cubic CsPbBr3 [Pm-3m] by DFT-PBEsol (remark: without LO-TO splitting) → highest Γ-point phonon frequency 92 cm^-1
4H-Ge, +2% biaxial strain parallel to (0001), zero out-of-plane strain by DFT-PBEsol (remark: without LO-TO splitting) → highest Γ-point phonon frequency 273 cm^-1 [observed: unstrained Ge (diamond type, Fd-3m): highest zone-centre phonon 301 cm⁻¹ (Raman scattering)]
ordered Ta0.5Nb0.5N [Imm2, orthorhombic] by DFT-PBEsol (remark: without LO-TO splitting) → highest Γ-point phonon frequency 595 cm^-1
CdS [P63mc, hexagonal], in the unit cell of CdSe by PET-OMAD-S (machine-learned potential) (remark: without LO-TO splitting) → highest Γ-point phonon frequency 245 cm^-1 [observed: CdS (F-43m): highest zone-centre phonon 246 cm⁻¹ (film, 4.1 nm, 100 K, in situ resonant Raman)]
TaW2B6 [P6/mmm, hexagonal] by MACE-MPA-0 (machine-learned potential) (remark: without LO-TO splitting) → highest Γ-point phonon frequency 805 cm^-1
ordered Ge0.25Si0.75 [P-4m2, tetragonal], (100) in-plane biaxial strain of +3% by Tersoff (force field) (remark: without LO-TO splitting) → highest Γ-point phonon frequency 499 cm^-1 [observed: Ge0.25Si0.75 (diamond-type random alloy, Fd-3m): highest zone-centre phonon 502 cm⁻¹ (film, 300 K, Raman scattering)]
PtSe2, 2D slab by PET-MAD-S 1.6 (machine-learned potential) (remark: without LO-TO splitting) → highest Γ-point phonon frequency 221 cm^-1
CoCu5 [P4/mmm] by EAM (force field) (remark: without LO-TO splitting) → highest Γ-point phonon frequency 287 cm^-1
InCuS [Cmme, orthorhombic] by SevenNet-l3i5 (machine-learned potential) (remark: doubtful: it relaxed to a cell whose proportions differ from the given one's by over 8%; without LO-TO splitting) → highest Γ-point phonon frequency 439 cm^-1
KZn4As3 [P4/mmm] by PET-OMAD-S (machine-learned potential) (remark: without LO-TO splitting) → highest Γ-point phonon frequency 225 cm^-1
AlN [F-43m] by PBE+D3(BJ)-ATM (remark: without LO-TO splitting) → highest Γ-point phonon frequency 653 cm^-1 [observed: AlN (F-43m): highest zone-centre phonon 646 cm⁻¹ (film, infrared spectroscopic ellipsometry)]
GeSi5C6 [P3m1, trigonal] by SevenNet-l3i5 (machine-learned potential) (remark: without LO-TO splitting) → highest Γ-point phonon frequency 870 cm^-1
Ba2SnPbO6 [Fm-3m, cubic] by PET-MAD-S 1.6+D3(BJ) (machine-learned potential) (remark: without LO-TO splitting) → highest Γ-point phonon frequency 731 cm^-1
CuAu-I ordered In0.5Ga0.5As, P = 3 GPa by DFT-PBEsol (remark: without LO-TO splitting) → highest Γ-point phonon frequency 256 cm^-1
Zr2CN [P4/mmm, tetragonal], (100) in-plane biaxial strain of -1.5% by DFT-PBE (remark: without LO-TO splitting) → highest Γ-point phonon frequency 531 cm^-1
B2 CoFe by DFT-PBEsol (remark: without LO-TO splitting) → highest Γ-point phonon frequency 249 cm^-1